We ran r2SCAN on double perovskite Y2MnNiO6 and found that its maximum site-projected spin moment is 2.980 μ_B. Measurements on Y2MnNiO6 (P21/c) find an ordered moment of 3.12 μB (for Mn, 10 K, neutron powder diffraction).

We ran GFN1-xTB (tight binding) on monoclinic ZrTi3O8 [C2/m] (under biaxial strain of -1% in the (001) plane) and found that its V/N is 9.7 Å³ per atom.

When tetragonal Al2PAs [P-4m2] is calculated with PBEsol (remark: doubtful), the CBM effective mass is 0.31 mₑ.

When SrHfO3 [R3m] is calculated with PBE, the ρ is 7.278 g/cc, the a-axis lattice constant is 5.864 Å, the lattice constant c is 7.219 Å and the average nearest-neighbor distance at the 6-coordinate Hf site is 2.079 Å. As measured, SrHfO3 (orthorhombic perovskite, Pnma) has a density of 7.6 g/cm³.

When monoclinic Sn3GeSe8 [P2/m] (+2% [100] uniaxial strain, lateral dimensions fixed) is calculated with PBE+D3(BJ), the mean NN distance is 2.685 Å, the distance from germanium to the closest atom in its first coordination shell is 2.630 Å and the maximum first-shell Ge–neighbour separation r_max is 2.634 Å.

We ran PBE+U on monoclinic AgAuCoO2 [C2/c] and found that its maximum site-projected spin moment is 2.670 μ_B.

When hexagonal Ni2Ge [P6_3/mmc] (under 9 GPa pressure) is calculated with SevenNet-0 (machine-learned potential), the V/N is 11.3 Å³ per atom.

We ran RPBE on cubic Hg2O [Pn-3m] (remark: doubtful) and found that its electronic density of states near the Fermi level (within about 0.2 eV) is 0.446 states/eV per atom.

We ran PBE0@PBE on zinc-blende ZnS (+1.6% [001] uniaxial strain, lateral dimensions fixed) and found that its computed minimum direct band gap is 3.801 eV. When ZnS (sphalerite, F-43m) is measured, the band gap is 3.8 eV (p-type).

We ran r2SCAN on cubic Sr2HfPbO6 [Fm-3m] (at the lattice parameters of Sr2TiPbO6) (remark: doubtful) and found that its CBM effective mass is 0.37 mₑ.

When ScNbCl8 [P2] is calculated with HSE06, the computed band gap is 2.57 eV.

When ZrTaSi4 [F222] (+2% uniaxial strain along [001]) is calculated with PET-MAD-S 1.6 (machine-learned potential), the elastic strain energy is 5.071 meV per atom and the uniaxial stress σ (positive in tension) is 5.274 GPa.

When monoclinic TaNbO5 [P2/m] (under biaxial strain of -1.5% in the (010) plane) is calculated with PBEsol, the hole eff. mass (directional harmonic avg.) is 1.731 mₑ, the elastic strain energy is 9.418 meV per atom and the average in-plane stress (σxx + σyy)/2 (tensile > 0) is -8.235 GPa.

When tetragonal ZrWO5 [I4mm] is calculated with r2SCAN (remark: doubtful: it includes the strain energy of another functional's geometry), the formation enthalpy is -2.71 eV per atom.

We ran PBE on tetragonal BaSrTi2O6 [P4/mmm] and found that its V/N is 12.7 Å³ per atom.

When TiNbCrN3 [P-3m1] (P-3m1 order with 33% unlike pairs) is calculated with LDA, the total magnetic moment per atom is 0.29 μB/atom.

When tetragonal CoMnSb [I-4m2] is calculated with vdW-DF-cx (remark: not the ground state), the electronic density of states near the Fermi level (within about 0.4 eV) is 0.875 states/eV per atom and the maximum site-projected spin moment is 3.216 μ_B.

We ran PET-MAD-S 1.6 (machine-learned potential) on Cu5ZnP2BiAs [Amm2] and found that its lowest zone-center optical phonon frequency (negative if imaginary) is -82.27 cm-1.

We ran EAM (force field) on hexagonal TiAg [P-6m2] (under 7.5 GPa pressure) and found that its V/N is 16.7 Å³ per atom. In the lab, TiAg (P4/mmm) at ambient pressure shows a volume of 17.17 Å³/atom (diffraction).

When trigonal CoAgCuPd [P3m1] is calculated with PBEsol, the electronic density of states near the Fermi level (within about 0.4 eV) is 0.812 states/eV per atom, the electron spin polarization in an energy window around EF is -57.96 % and the maximum site-projected spin moment is 1.797 μ_B.

When rhombohedral InAlO3 [R3c] (under biaxial strain of +1% in the (10-10) plane) is calculated with SevenNet-0 (machine-learned potential), the elastic strain energy is 1.743 meV per atom and the average in-plane stress (σxx + σyy)/2 (tensile > 0) is 2.623 GPa.

When vacancy-ordered double perovskite Cs2SnCl6 is calculated with PBE, the a-axis lattice constant is 10.73 Å, the ρ is 3.206 g/cc and the mean NN distance is 2.772 Å. Experiment gives it a = 10.35 Å (K2PtCl6 type).

When monoclinic Zn2As3I [C2/c] (+0.75% uniaxial deformation along [010]) is calculated with PBE+D2, the computed band gap is 0.93 eV.

When CdHgSeTe [Pmm2] is calculated with PET-OMat-S (machine-learned potential), the bulk modulus is 38 GPa.